Benchmark for LiNi2P3O10 (P21/m)

### Volume
| source | value | notes |
|---|---|---|
| expt. | 10.55 Å³/atom | 298 K, diffraction |
| r2SCAN+U | 10.6 Å³/atom | calculated |